| Crystal | Symmetry | Case | lab value | Functional | Remark | Result |
|---|---|---|---|---|---|---|
| MgRuIn | Amm2 | - | - | PET-MAD-S 1.6 (machine-learned potential) | - | arithmetic mean of the Voigt and Reuss shear moduli 56.75 GPa; VRH-averaged elastic modulus E 144.7 GPa; VRH Poisson's ratio 0.275; speed of sound (longitudinal, polycrystalline) 4.845 km/s; vt (polycrystal) 2.700 km/s; Debye temperature from elastic wave velocities 347.6 K |
| Ba2BiTaO6 | C2/m | +1.5% biaxial strain in the (010) plane | Ba2BiTaO6 (R-3): band gap = 3.2 eV (film, 40 nm, optical absorption) | CAM-B3LYP | - | computed bandgap energy 6.41 eV |
| Pt2ZnGa2 | P-3m1 | - | - | r²SCAN | - | atomic volume 16.2 A^3/atom |
| HfZrS2 | Pmma | - | - | PBEsol | - | formation energy -1.66 eV per atom |
| Hf6ZnBi2 | P-62m | - | - | PET-MAD-S 1.6 (machine-learned potential) | - | arithmetic mean of the Voigt and Reuss shear moduli 52.87 GPa; VRH-averaged elastic modulus E 136.2 GPa; C11 180.1 GPa; C12 79.83 GPa; C13 77.82 GPa; C33 139.4 GPa |
| Ca2MoSeO8 | I-4 | +3.6% shear strain between [110] and [001] | - | HSE06 | - | mean nearest-neighbour (NN) spacing 1.822 angstrom; minimum distance from Mo to its nearest neighbors 1.761 angstrom; maximum first-shell Mo–neighbour separation r_max 1.767 angstrom |
| B2NP | Pmn21 | - | - | PET-OMAD-S (machine-learned potential) | - | atomic volume 8.5 A^3/atom |
| NaRuBiSbO6 | R3 | +1.2% biaxial strain in the (0001) plane | - | PBEsol | - | atomic volume 13.3 A^3/atom |
| Hf2Ta2C3 | C2/m | - | - | MACE-MPA-0 (machine-learned potential) | - | atomic volume 13.3 A^3/atom |
| Nb4Re | I4/m | - | - | PBEsol | - | computed bandgap energy 0.00 eV |
| CaSn2Te3 | Immm | - | - | LDA | - | atomic volume 31.0 A^3/atom |
| TaTiS2Se2 | - | nanosheet | - | HSE06 | - | near-Fermi-level density of states (DOS, window half-width ≈ 0.2 eV) 0.098 states/eV per atom; spin polarization ratio near the Fermi energy 98.73 %; highest spin moment of any atom 0.377 μ_B |
| KCu3S2 | R-3m | - | KCu3S2 (C2/m): volume = 18.23 Å³/atom (diffraction) | optB88-vdW | - | atomic volume 18.6 A^3/atom |
| GdMn2Si2 | I4/mmm | +0.8% biaxial strain in the (001) plane | - | r²SCAN | - | atomic volume 16.2 A^3/atom |
| fluorite-type strontium dichloride | Fm-3m | - | formation enthalpy = -828.9 kJ/mol, or -2.864 eV/atom (cubic, 298 K) | PET-OMAD-S+D3(BJ) (machine-learned potential) | - | formation energy -2.69 eV per atom |
| CoGaAl | P42/mmc | +3% uniaxial strain along [001] | - | MACE-MPA-0 (machine-learned potential) | - | elastic strain energy 9.924 meV atom⁻¹; stress along the uniaxial loading direction (positive for tension) 6.862 GPa |
| Al2Ga4SbPAs4 | Cm | - | - | HSE06 | - | atomic volume 23.5 A^3/atom |
| germanium carbide | P3m1 | at 2 GPa | - | PBEsol | - | electron band mass 0.46 mₑ |
| C2I4O2Pt2 | C2/c | - | - | HSE06+D3(BJ) | doubtful | hole effective mass (harmonic mean over directions) 1.735 mₑ |
| alpha-N | Pa-3 | - | - | PET-OMat-S+D3(BJ) (machine-learned potential) | - | atomic volume 20.7 A^3/atom |
| Cu2HgSnTe4 | I-42m | -1.5% biaxial strain in the (100) plane | - | PBE0 | - | computed minimum direct band gap 0.893 eV |
| Mo2S2SeTe | - | nanosheet, +0.8% biaxial strain in its plane | - | HSE12s | doubtful | CBM depth below vacuum 4.43 eV |
| C18H12N2Te2 | C2 | - | - | GLLB-SC | - | electron band mass 1.21 mₑ |
| indium(II) sulfide | Fm-3m | at 1.5 GPa | InS (Pnnm) at ambient pressure: band gap = 1.9 eV (single crystal, 300 K, optical measurements) | HSE12s | - | computed bandgap energy 0.00 eV |
| MgCdGe2As4 | C2 | C2 order | - | r²SCAN | - | hole effective mass (harmonic mean over directions) 0.126 mₑ; energy difference ΔE with respect to the I-4 ordered configuration 0.940 meV atom⁻¹ |
| Sb4SeTe5 | Imm2 | - | - | PET-MAD-S 1.6 (machine-learned potential) | - | atomic volume 31.2 A^3/atom |
| InGa2AlAs4 | I-4 | - | - | r²SCAN | - | formation energy -0.48 eV per atom |
| RhCo3 | Imm2 | - | - | HSE06 | - | magnetic moment 1.69 Bohr magnetons per atom |
| caesium tellurate | I4/mmm | - | - | PBEsol | - | Debye temperature from elastic wave velocities 280.7 K |
| carbon ditelluride | P42/mnm | at 0.5 GPa | - | r2SCAN+D3(BJ) | - | C33 12.85 GPa; C44 5.24 GPa; VRH Poisson's ratio 0.360 |
| bcc argon | - | at 6 GPa | Ar (fcc, Fm-3m) at ambient pressure: band gap = 14.19 eV | HISS | - | computed bandgap energy 11.97 eV |
| Mg2Cd5Te7 | R3m | +2.25% biaxial strain in the (0001) plane | - | WC | - | computed bandgap energy 0.80 eV |